Computed values

Sc$_2$In$_3$Al$_2$N$_7$ (R3m), +1% uniaxial strain along [0001] / DFT-r2SCAN / mean strain normal to the load axis: -0.173 %
HfTi3N2 (Amm2), +0.5% biaxial strain in the (010) plane / PET-OMAD-S (machine-learned potential) / V/N: 13 Å3/atom
SnPt$_2$S$_6$ (P-31m), -2% biaxial strain in the (0001) plane / GW (G0W0@PBE) / calculated direct band gap: 2.035 eV
SrEu$_3$Ge$_6$Si$_2$ (C2) / PBE+U / largest on-site spin moment: 6.750 Bohr magnetons
Mg$_3$MnZn$_2$O$_6$ (P3m1), P3m1 order with 0% unlike pairs / DFT-HSE06 / largest on-site spin moment: 4.017 Bohr magnetons
Pb$_3$WO$_5$BrCl (Cmcm), -3% biaxial strain in the (010) plane / r2SCAN+SOC / V/N: 19 Å3/atom
ZnSn$_2$GeO$_4$ (Cm) / DFT-PBEsol / electron band mass: 0.51 m_e
Ge$_9$Si$_7$ (Pm), +2.4% biaxial strain in the (100) plane, other dimensions held / CHGNet 0.3.0 (machine-learned potential) / strain energy: 8.762 meV/atom / mean in-plane stress (negative in compression): 2.568 GPa
CuAu-ordered copper indium sulfide, -2% uniaxial strain along [100] / DFT-r2SCAN / V/N: 21 Å3/atom [expt.: unstrained CuInS2 (I-42d): volume = 21.20 Å³/atom (diffraction)]
LaBiAl$_2$O$_6$ (P-3m1) / revTPSS / formation energy from the elements: -2.5 eV/atom
ScNbP$_2$I$_2$ (P2/m) / PBE+D3(BJ) / mass density: 5.213 g/cm^3 / ⟨d$_{NN}$⟩: 2.591 Å / lattice constant a: 6.178 Å / cell parameter along the b axis: 3.662 Å / c: 6.433 Å / interaxial angle β in the conventional cell: 96.81 deg
KIn$_2$Ga (F-43m) / DFT-PBEsol / lattice constant a: 7.400 Å / mass density: 5.548 g/cm^3 / ⟨d$_{NN}$⟩: 3.204 Å